{"compound": "AgYEu2Se4", "space_group": "I4/mmm", "method": "r²SCAN", "mean atomic volume [Å³/atom]": 27}
{"compound": "Lu5LiS8", "space_group": "P-1", "method": "r²SCAN", "mean atomic volume [Å³/atom]": 23}
{"compound": "Te2Se", "space_group": "P1", "method": "r2SCAN+rVV10", "mean atomic volume [Å³/atom]": 32}
{"compound": "HgMgBa4P4", "space_group": "Cm", "method": "r2SCAN+rVV10", "mean atomic volume [Å³/atom]": 30}
{"compound": "TiCuNaSe3", "space_group": "Cmcm", "method": "r²SCAN", "mean atomic volume [Å³/atom]": 21}
{"compound": "CoCs4SiO6", "space_group": "Amm2", "method": "r2SCAN+U", "mean atomic volume [Å³/atom]": 22}
{"compound": "Ni3Te2", "space_group": "P21/m", "measured": "volume 17.41 Å³/atom (diffraction)", "method": "r2SCAN+rVV10", "mean atomic volume [Å³/atom]": 17}
{"compound": "Os2CaB2", "space_group": "I4/mmm", "method": "GGA-PBE", "mean atomic volume [Å³/atom]": 16}
{"compound": "WSe3Br6", "space_group": "P-3", "method": "r2SCAN+rVV10", "mean atomic volume [Å³/atom]": 32}
{"compound": "GaCuMg", "space_group": "Pnma", "method": "r²SCAN", "mean atomic volume [Å³/atom]": 16}
{"compound": "VCdLiF6", "space_group": "P-31c", "method": "r2SCAN+U", "mean atomic volume [Å³/atom]": 12}
{"compound": "Na2NbF7", "space_group": "C2", "method": "GGA-PBE", "mean atomic volume [Å³/atom]": 18}
{"compound": "CoAgNa2F6", "space_group": "P21/c", "method": "r²SCAN", "mean atomic volume [Å³/atom]": 12}
{"compound": "matlockite-type BiOI", "measured": "volume 24.16 Å³/atom (diffraction)", "method": "r2SCAN+rVV10", "mean atomic volume [Å³/atom]": 25}
{"compound": "KTaB2O6", "space_group": "R-3", "method": "r²SCAN", "mean atomic volume [Å³/atom]": 13}
{"compound": "Au2MgO4", "space_group": "I41", "system": "no spin", "method": "r²SCAN", "mean atomic volume [Å³/atom]": 12}
{"compound": "BiMg2AlO6", "space_group": "R3", "method": "r²SCAN", "mean atomic volume [Å³/atom]": 11}
{"compound": "EuSi2O5", "space_group": "C2/c", "method": "GGA-PBE", "mean atomic volume [Å³/atom]": 11}
{"compound": "AlFeLi2O4", "space_group": "I-42m", "method": "r²SCAN", "mean atomic volume [Å³/atom]": 10}
{"compound": "Co2KSe2", "space_group": "Pnma", "method": "r2SCAN+rVV10", "mean atomic volume [Å³/atom]": 20}
{"compound": "Gd2NCl3", "space_group": "C2/c", "method": "GGA-PBE", "mean atomic volume [Å³/atom]": 23}
{"compound": "HfBrCl", "space_group": "P21/m", "method": "HSEsol", "mean atomic volume [Å³/atom]": 25}
{"compound": "Ba4CaPtIn2", "space_group": "Fmmm", "system": "no spin", "method": "r²SCAN", "mean atomic volume [Å³/atom]": 40}
{"compound": "RaF2", "space_group": "P4/nmm", "measured": "RaF2 (Fm-3m): volume 21.52 Å³/atom (diffraction)", "method": "r2SCAN0", "mean atomic volume [Å³/atom]": 20}
{"compound": "Sn3Zr5N", "space_group": "P63/mcm", "method": "r²SCAN", "mean atomic volume [Å³/atom]": 20}
{"compound": "NiNaO2", "space_group": "Pmmn", "measured": "NiNaO2 (C2/m): volume 9.98 Å³/atom (diffraction)", "method": "r²SCAN", "mean atomic volume [Å³/atom]": 10}
{"compound": "TlNaK2As2", "space_group": "Ibam", "method": "GGA-PBE", "mean atomic volume [Å³/atom]": 31}
{"compound": "ZnSrGe", "space_group": "P63/mmc", "method": "r²SCAN", "mean atomic volume [Å³/atom]": 25}
{"compound": "AcBiFe2O6", "space_group": "R3", "method": "r2SCAN+rVV10", "mean atomic volume [Å³/atom]": 12}
{"compound": "ThAl3", "space_group": "I4/mmm", "method": "r²SCAN", "mean atomic volume [Å³/atom]": 22}
{"compound": "UNa3N3", "space_group": "Pm-3m", "method": "GGA-PBE", "mean atomic volume [Å³/atom]": 14}
{"compound": "HgO", "space_group": "I41/acd", "measured": "HgO (Imm2): volume 16.13 Å³/atom (diffraction)", "method": "r2SCAN+rVV10", "mean atomic volume [Å³/atom]": 18}